Simulation summary

Ni₃Fe₂ (space group C2/m, No. 12)
functional: DFT (r2SCAN)
magnetic moment per atom: 1.51 Bohr magnetons per atom
measured: Fe0.4Ni0.6 (alloy, Fm-3m): saturation moment per atom = 1.5 μB (magnetisation)

NiFeB₂ (space group Amm2, No. 38)
functional: RPBE
magnetic moment per atom: 0.29 Bohr magnetons per atom

dhcp Co (space group P63/mmc), (0001) surface, 14.1 Å film
functional: DFT-PBE
magnetic moment per atom: 1.64 Bohr magnetons per atom

(100)-oriented CoLaSi surface (space group P4/nmm, No. 129), film thickness 6.1 Å
functional: DFT-PBE
magnetic moment per atom: 0.00 Bohr magnetons per atom

TiTaO₄ (space group Cmmm, No. 65)
functional: DFT (LDA)
magnetic moment per atom: 0.00 Bohr magnetons per atom

(110)-oriented NiPt₂Co surface (space group Pmmm, No. 47), film thickness 6.4 Å
functional: DFT-PBEsol
magnetic moment per atom: 0.90 Bohr magnetons per atom

(100)-oriented CuNi₃ surface (space group I4/mmm, No. 139), film thickness 5.3 Å
functional: DFT-PBE
magnetic moment per atom: 0.48 Bohr magnetons per atom

(100)-oriented rutile vanadium(IV) oxide surface (space group P4₂/mnm, No. 136), film thickness 11.5 Å
functional: DFT-PBE
magnetic moment per atom: 0.33 Bohr magnetons per atom

CrAs (space group Pnma)
functional: DFT-PBEsol
magnetic moment per atom: 1.12 Bohr magnetons per atom
measured: CrAs (zincblende, F-43m): saturation moment per atom = 1.5 μB (film, 300 K, epitaxial on GaAs(001), field in plane, SQUID magnetometry)

CoSi2, (111) film, about 12 Å thick, with V for the outermost Si
functional: DFT-PBEsol
magnetic moment per atom: 0.03 Bohr magnetons per atom

(101̄0)-oriented Ni₂Pd surface (space group P3̄m1, No. 164), film thickness 9.1 Å
functional: DFT-PBE
magnetic moment per atom: 0.56 Bohr magnetons per atom

TiCrSb2, (10-10) film, about 14 Å thick, with Bi for the outermost Sb
functional: DFT-PBEsol
magnetic moment per atom: 0.62 Bohr magnetons per atom

(111)-oriented L12 GaFe₃ surface, film thickness 8.3 Å
functional: DFT-PBE
magnetic moment per atom: 1.72 Bohr magnetons per atom

FeNi (space group Pmma, No. 51)
functional: DFT-PBEsol
magnetic moment per atom: 1.58 Bohr magnetons per atom
measured: FeNi (alloy, Fm-3m): saturation moment per atom = 1.64 μB (magnetic induction)

PdCo₂Fe₃ (space group P4/mmm, No. 123)
functional: PW91
magnetic moment per atom: 2.06 Bohr magnetons per atom

MnReGe2 (space group P21), (001) surface, 14.4 Å film
functional: DFT-PBEsol
magnetic moment per atom: 0.42 Bohr magnetons per atom

MgMnGe (space group P4/nmm), (100) surface, 7.8 Å film
functional: RPBE
magnetic moment per atom: 0.86 Bohr magnetons per atom

(100)-oriented MnNaP surface (space group P4/nmm, No. 129), film thickness 5.6 Å
functional: DFT-PBE
magnetic moment per atom: 0.77 Bohr magnetons per atom

(0001)-oriented SnFe₃ surface (space group P6₃/mmc, No. 194), film thickness 4.3 Å
functional: DFT-PBEsol
magnetic moment per atom: 1.81 Bohr magnetons per atom

VOCl (space group Pmmn), sheet, 2 layers
functional: PBE+D3(BJ)
magnetic moment per atom: 0.67 Bohr magnetons per atom

Cr₂VSeSTe₄, isolated sheet
functional: DFT-PBEsol
remark: not the ground state
magnetic moment per atom: 0.50 Bohr magnetons per atom

CoFe (space group Cmmm), (010) surface, 11.9 Å film
functional: DFT-PBEsol
magnetic moment per atom: 2.19 Bohr magnetons per atom

FeB-type MnB (space group Pnma), (001) surface, 6.2 Å film
functional: DFT-PBE
magnetic moment per atom: 0.84 Bohr magnetons per atom

(010)-oriented Al₅Cu₄Fe surface (space group C2/m, No. 12), film thickness 8.0 Å
functional: DFT-PBEsol
magnetic moment per atom: 0.15 Bohr magnetons per atom

cerium hexaboride (space group Pm3̄m, No. 221)
functional: DFT (LDA)
magnetic moment per atom: 0.08 Bohr magnetons per atom

C14 Laves phase TiFe2 (space group P63/mmc)
functional: DFT (LDA)
magnetic moment per atom: 0.28 Bohr magnetons per atom

Ni₂CoFe (space group Pmmm, No. 47)
functional: DFT-PBEsol
magnetic moment per atom: 0.71 Bohr magnetons per atom

(100)-oriented NiCoHfSi₂ surface (space group I4̄m2, No. 119), film thickness 5.6 Å
functional: DFT (r2SCAN)
magnetic moment per atom: 0.28 Bohr magnetons per atom

(101̄0)-oriented manganese monoantimonide surface (space group P6₃/mmc, No. 194), film thickness 6.9 Å
functional: vdW-DF2
magnetic moment per atom: 1.64 Bohr magnetons per atom

(100)-oriented Ni₂Co₂Fe surface (space group C2/m, No. 12), film thickness 14.2 Å
functional: DFT-PBEsol
magnetic moment per atom: 1.46 Bohr magnetons per atom

(001)-oriented Co₃Fe₂ surface (space group I4/mmm, No. 139), film thickness 7.1 Å
functional: DFT-PBE
magnetic moment per atom: 2.13 Bohr magnetons per atom

(110)-oriented Ga₂MnTi surface (space group Pmmm, No. 47), film thickness 8.8 Å
functional: DFT-PBE
remark: doubtful
magnetic moment per atom: 0.54 Bohr magnetons per atom